DFT results

Bi2Pd (space group Pa-3), substitutional Pb on the Bi site, 1 in every 16 substituted
functional: HSE06
N(E) within ~0.4 eV of EF: 0.397 states/eV per atom

artroeite (H2PbAlO2F3)
functional: HSE06
cell length a: 5.044 Å
lattice constant b: 6.404 Å
lattice parameter c: 6.849 Å
calculated density: 5.308 g/cm^3
avg. NN distance rNN: 1.479 Å
closest atom–atom distance: 0.973 Å
expt.: a = 6.27, b = 6.821, c = 5.057 Å (X-ray diffraction, on the paper's own axes), density 5.47 g/cm³ (artroeite, single crystal, X-ray cell)

Sc4C3 (space group I-43d), substitutional Fe on the Sc site, 1 in every 16 substituted
functional: PBEsol
remark: doubtful
energy of substitution: 2.1 eV

YAl, (001) film, about 11 Å thick, with In for the outermost Al
functional: HSE06
N(E) within ~0.2 eV of EF: 0.606 states/eV per atom

Pt3Sb2 (space group Ibam), (010) surface, 11.0 Å film
functional: r2SCAN+D3(BJ)
E_surf: 1.1 J/m^2

Rb2Cu2Mn2TeS3 (space group C2)
functional: HSE06
remark: not the ground state
V/N: 25 Å^3/atom

Ti2TaW2N5 (space group P3m1), substitutional S on the N site (next to 3 Ta and 3 Ti), 1 in every 20 substituted
functional: r2SCAN+SOC
remark: doubtful: it includes the strain energy of another functional's geometry
energy of substitution: 2.3 eV

KSnH (space group Ama2), (100) surface plane, t_film = 9.3 Å
functional: HSE06
valence band maximum below the vacuum level: 3.2 eV